Calculated properties

| Crystal | Symmetry | Case | Theory | Remark | Result | expt. |
|---|---|---|---|---|---|---|
| rutile SnO2 | P42/mnm | - | BLYP | doubtful | C44 67.28 GPa; polycrystalline Poisson's ratio ν (Hill average) 0.286 | C44 103.7 GPa (single crystal), Poisson's ratio 0.29 (single crystal, Voigt-Reuss-Hill average of ultrasonic elastic constants) |
| Hf2TiVO8 | Cm | - | r2SCAN+rVV10 | doubtful: it includes the strain energy of another functional's geometry | enthalpy of formation -3.42 eV/atom | - |
| elpasolite Cs2NaInF6 | - | - | MACE-MPA-0 (machine-learned potential) | - | longitudinal sound velocity vl (polycrystalline) 3.454 km/s; transverse sound velocity vt of the polycrystalline aggregate 1.951 km/s; Debye temperature from elastic constants 243.8 K | - |
| ReO3-type aluminium fluoride | - | -1% biaxial strain parallel to (001) | PBEsol | - | theoretical Eg^dir 8.623 eV | unstrained AlF3 (R-3c): band gap 11.0 eV (approximate value) |
| pyrite-type magnesium ditelluride | Pa-3 | +1.5% biaxial strain parallel to (111) | LDA | - | minimum optical phonon frequency ω_min at the Γ point (imaginary modes negative) 52.11 1/cm | - |
| InS | C2/m | - | PBE0 | - | theoretical band gap Eg 2.10 eV | InS (orthorhombic, Pnnm): band gap 2.07 eV (4.2 K) |
| SnGe3O8 | Immm | ε_[010] = +0.8%, uniaxial | PBEsol | - | hole effective mass (harmonic mean over directions) 1.325 m_e; total energy per atom referenced to zero strain 0.607 meV per atom; applied uniaxial stress (σ > 0 for tension) 2.849 GPa | - |
| AsSbSTe2 | - | 2D slab, biaxially strained in plane by -1% | PBE+SOC | - | CBM depth below vacuum 4.19 eV | - |
| Sc2RuBiO6 | R3 | - | PBEsol | - | net spin moment 0.10 μB/atom | - |
| Mg3SnSe2Te2 | Pmmm | +0.75% uniaxial strain along [001] | PET-OMAD-S (machine-learned potential) | - | total energy per atom referenced to zero strain 0.324 meV per atom; applied uniaxial stress (σ > 0 for tension) 0.610 GPa | - |
| SnZrO3 | R3m | +1% biaxial strain parallel to (0001) | PET-MAD-S 1.6+D3(BJ) (machine-learned potential) | - | total energy per atom referenced to zero strain 2.363 meV per atom; mean in-plane stress (negative in compression) 2.602 GPa | - |
| HfSi5N8 | I-4 | - | PBE0@PBE | - | theoretical band gap Eg 5.43 eV | - |